Simulation summary

| compound | space group | theory | V/N [Å3/atom] | measured |
|---|---|---|---|---|
| NaSi₂N₃ | Imm2 | r2SCAN+rVV10 | 10.6 | NaSi2N3 (Cmc21): volume = 10.59 Å³/atom (293 K, diffraction) |